Simulation summary

Task: estimate the BLYP result for calomel (HgCl).
Answer: cell volume per atom 35.9 Å^3/atom
In experiments on it, the volume is 27.35 Å³/atom (diffraction).

Task: estimate the optB86b-vdW result for Cs2KMnF6 (Fm-3m).
Answer: cell volume per atom 18.4 Å^3/atom

Task: estimate the HSE06+D3 result for monoclinic HfO2.
Answer: E_form -3.69 eV per atom
Experiment gives it a formation enthalpy of -1144.7 kJ/mol (monoclinic, 298 K).

Task: estimate the r²SCANh result for rock-salt KI.
Answer: calculated minimum direct energy gap 5.13 eV
In the lab, it shows a band gap of 6.3 eV.

Q: What does revPBE give for YbB6 (Pm-3m)?
A: The cell volume per atom is 10.2 Å^3/atom.

Q: What does DFT-r2SCAN give for CuSe3Br (Pmna)?
A: The cell volume per atom is 26.3 Å^3/atom.
Measurements on it find a volume of 24.80 Å³/atom (diffraction).

Task: estimate the DFT-PBE result for RbBa2P5O15 (Pc).
Answer: cell volume per atom 15.9 Å^3/atom
Experimentally, it has a volume of 14.94 Å³/atom (173 K, diffraction).

Task: estimate the DFT-r2SCAN result for orthorhombic YFeO3 (Pnma).
Answer: cell volume per atom 11.2 Å^3/atom
In the lab, it shows a volume of 11.19 Å³/atom (diffraction).